MgZnO2 (space group P-4m2), Mn substituting for Zn, 1 in 8 by LDA -> net spin moment of the cell 5.001 μB, largest spin moment on one atom 4.197 μB
L11 PtCu, neutral Pt monovacancy, 32-atom supercell, Pt-rich conditions by PBE -> formation energy 1.8 eV
cubic magnesium germanide(111), 14.7 Å thick layer by WC -> theoretical band gap 0.4 eV; vs expt.: bulk Mg2Ge (Fm-3m): band gap 0.54 eV (polycrystal)
low cristobalite (silicon dioxide) by PBEsol -> volume 15 Å³/atom; vs expt.: volume 14.40 Å³/atom (338 K, diffraction)
1T-titanium diselenide, 2D sheet, 3 monolayers by LDA (VWN) -> density of states within about 0.2 eV of the Fermi level 0.317 states/eV per atom
C49 TiSi2 (space group Cmcm), (001) surface, 7.2 Å film by PBE -> surface energy 1.6 J/m2
orthorhombic CdSn5O6 (space group No. 25), 2D sheet, 2 monolayers by r²SCAN+D3(BJ) -> cleavage energy 0.7 J/m2
rock salt aluminum nitride, C substitutional on N, substituted fraction x = 1/16 by PBEsol -> lattice constant a 4.063 Å, mean distance from the doped site to its 6 nearest neighbours 2.030 Å, change in volume per atom 1.062 %
Cu3Au-type Pt3Mn(111), 9.1 Å thick layer by PBE -> work function 5.2 eV
trigonal Ti3Mo3C2P4 (space group No. 164), neutral native Ti interstitial, supercell of 48 atoms by LDA -> density of states within about 0.4 eV of the Fermi level 0.433 states/eV per atom
aluminum arsenide(110), 18.1 Å thick layer by HSE06 -> electron affinity 4.2 eV; vs expt.: AlAs (zincblende, F-43m): electron affinity 3.5 eV (298 K)
monoclinic Mg2Hg3STe4 (space group No. 8), neutral Mg monovacancy (next to 4 Te), 30-atom cell, chemical potentials of the pure elements by MACE-MPA-0 (machine-learned potential) -> formation energy 2.2 eV
rhombohedral ordered Sn0.25Ge0.75(11-20) (space group No. 160), 6.4 Å layer with hydrogen surface passivation by r²SCAN+D3(BJ)-ATM -> ionization energy 4.8 eV
YCu (space group Pm-3m), (110) surface, 14.5 Å film by PW91 (remark: doubtful: it includes the strain energy of another functional's geometry) -> surface energy 1.3 J/m2
Ruddlesden-Popper barium orthoplumbate(001), 6.6 Å thick layer by SevenNet-l3i5 (machine-learned potential) -> surface energy 0.5 J/m2
tetragonal Hf2Al (space group No. 140) by PBE -> lattice constant a 6.823 Å, lattice constant c 5.258 Å, density 10.42 g/cm³, mean distance to the nearest neighbour 2.814 Å, mean distance from Al to its 10 nearest neighbours 2.851 Å; vs expt.: a = 6.775 Å (polycrystal, X-ray powder diffraction), density 10.283 g/cm³ (X-ray)